crystal; space group; case; experiment; method; remark; result
GaAlBAs₃; #156; -; -; r2SCAN; -; calculated band gap 0.51 eV
Al₂PSb; #115; under an applied pressure of 4 GPa; -; SCAN; -; hole eff. mass (directional harmonic avg.) 0.262 m_0
TaNb₂CN₂; #156; -; -; PBE; doubtful: it includes the strain energy of another functional's geometry; enthalpy of formation -0.88 eV/atom
rock-salt calcium sulphide; #225; -; smallest direct gap 5.3 eV; GW (G₀W₀@PBE); -; calculated min. direct gap 5.019 eV
3C-SiC; F-43m; +1.6% uniaxial strain along [110]; unstrained SiC (cubic, F-43m): electron mass 0.345 m_e (average mass at X valley); LDA; doubtful: differences from other cells or methods may come from unequal k-meshes, smearings or other settings; electron effective mass 0.30 m_0
antiperovskite Sc3InC; Pm-3m; -; -; PET-OMat-S (machine-learned potential); without LO-TO splitting; maximum zone-center phonon frequency (no LO-TO splitting) 429 cm^-1
TaWN₂; #44; -; -; r2SCAN; -; enthalpy of formation -0.77 eV/atom
tetragonal strontium molybdate; -; -; highest zone-centre phonon 888 cm⁻¹ (spontaneous Raman); PET-OMAD-S (machine-learned potential); without LO-TO splitting; maximum zone-center phonon frequency (no LO-TO splitting) 872 cm^-1
Y₂C (diyttrium carbide); #166; +3% [0001] uniaxial strain; -; PBEsol; without LO-TO splitting; maximum zone-center phonon frequency (no LO-TO splitting) 397 cm^-1
Ta₃Mo; #225; -; -; PET-OMAD-S (machine-learned potential); -; "polycrystalline transverse sound velocity 1.488 km s⁻¹; Debye temperature from elastic constants 195.6 K"
WC-type niobium mononitride; #187; -; -; LDA (VWN); -; density of electronic states g(E) within roughly 0.2 eV on either side of the Fermi level 0.123 states/eV per atom
Zn2STe; P3m1; at 2 GPa; -; PET-OMat-S+D3(BJ) (machine-learned potential); -; "directionally averaged lattice thermal conductivity κL at 300 K 6.683 W/m-K; phonon thermal conductivity κph in the plane normal to c at 300 K 7.207 W/m-K; lattice thermal conductivity κL along c at 300 K 5.633 W/m-K; orientation-averaged phonon thermal conductivity at 300 K for isotopically pure material 6.873 W/m-K"
BN (boron nitride); #216; +1% (110) biaxial strain; -; GFN1-xTB (tight binding); -; electron effective mass 0.91 m_0
Zr2Ag; I4/mmm; -; -; PBEsol; -; "density of electronic states g(E) within roughly 0.2 eV on either side of the Fermi level 0.626 states/eV per atom; Fermi velocity averaged over the Fermi surface 4.164 10⁵ m/s; Drude ħω_p (rms average over x, y and z) 4.149 eV; ωp (basal plane) 3.970 eV; Drude plasma energy ħω_p along the c axis 4.486 eV; orientation-averaged ρλ product 14.12 10⁻¹⁶ Ω m²"
InAl₂BN₄; #111; -; -; GLLB-SC; -; electron effective mass 0.28 m_0
omega-titanium; -; +2.25% shear, axes [112̄0] and [0001]; -; PET-MAD-S 1.6 (machine-learned potential); -; "E(ε) − E(0) 1.469 meV per atom; tangential stress 1.167 GPa"
NaInO2; R-3m; -0.75% uniaxial strain along [0001]; -; PBEsol; -; cell volume per atom 12.3 Å^3/atom
TiZrN₂; #187; cell parameters taken from HfZrN₂; -; r2SCAN; -; "ab-plane electron-phonon resistivity at 300 K 56.63 μΩ-cm; c-axis electron-phonon resistivity at 300 K 21.93 μΩ-cm; electron-phonon interaction constant lambda 0.538; electron MFP at 300 K 4.657 nm"
magnesium metagermanate ilmenite; -; -; MgGeO3 (phase not stated): formation enthalpy -1208.3 kJ/mol (298 K); rSCAN; doubtful: it includes the strain energy of another functional's geometry; enthalpy of formation -2.41 eV/atom
cubic Laves phase yttrium dialuminide; -; -; -; MS2; -; density of electronic states g(E) within roughly 0.2 eV on either side of the Fermi level 0.526 states/eV per atom
hcp cadmium metal; -; -; volume 21.59 Å³/atom (diffraction); PBEsol; -; cell volume per atom 20.8 Å^3/atom
periclase (magnesia); -; -1.2% (111) biaxial strain; unstrained MgO (Fm-3m): band gap 7.6 eV; PBE; -; calculated band gap 4.36 eV
D022 vanadium trialuminide; -; +1% (001) biaxial strain; -; PBEsol; -; cell volume per atom 14.6 Å^3/atom
zinc-blende gallium antimonide; #216; +1% (001) biaxial strain; -; PBE; -; "E(ε) − E(0) 1.376 meV per atom; average in-plane stress (tensile positive) 0.732 GPa"